Computed values

## chalcopyrite MgSiN2
SCAN results
calculated lowest direct band-gap energy E_dir: 4.263 eV
lab value: MgSiN2 (Pna21): smallest direct gap 6.35 eV (film, optical transmittance)

## Sn2TiS3Se3 (space group P3m1)
r²SCAN+D3(BJ)-ATM results
calculated lowest direct band-gap energy E_dir: 0.549 eV

## 2H-WSe2 (space group P6_3/mmc), under 1.5 GPa pressure
r²SCAN+D3(BJ) results
calculated lowest direct band-gap energy E_dir: 1.640 eV
lab value: WSe2 (2H, P63/mmc) at ambient pressure: smallest direct gap 1.73 eV

## cristobalite-type PNO (space group I2_12_12_1), uniaxial strain ε = +0.8% along [100]
LMBJ results
calculated lowest direct band-gap energy E_dir: 7.531 eV

## ZnAl4Sb4S (space group R3m), strained +1.12% in shear between [0001] and [1-100]
HISS results
calculated lowest direct band-gap energy E_dir: 1.373 eV
total energy per atom referenced to zero strain: 0.319 meV atom⁻¹
shear stress τ: 0.332 GPa

## ScGaAl2N4 (space group P3m1), under 1.5 GPa pressure
Hartree-Fock results
calculated lowest direct band-gap energy E_dir: 11.66 eV

## RhBr3 (space group C2/m), at 4 GPa
HSE06+D3 results
calculated lowest direct band-gap energy E_dir: 2.452 eV

## K5H3F2 (space group C2/m)
r²SCAN+SOC results
calculated lowest direct band-gap energy E_dir: 4.527 eV

## MgZn3O4 (space group P-4m2), +3% isotropic strain within the (001) plane
r²SCAN results
calculated lowest direct band-gap energy E_dir: 1.635 eV
lab value: Mg0.25Zn0.75O (alloy, wurtzite, P63mc): band gap 3.8 eV (film, 300 K, optical absorption)

## Ga3AlPAs3 (space group Pmm2)
revM06 results
calculated lowest direct band-gap energy E_dir: 3.279 eV

## Mg2Pb3S5 (space group R-3m), +1% uniaxial strain along [1-100]
PBEsol0 results
calculated lowest direct band-gap energy E_dir: 1.775 eV
total energy per atom referenced to zero strain: 0.504 meV atom⁻¹
axial stress under uniaxial loading (tensile positive): 0.727 GPa

## Tl2PtCl6 (space group Fm-3m)
GGA-PBEsol results
calculated lowest direct band-gap energy E_dir: 1.522 eV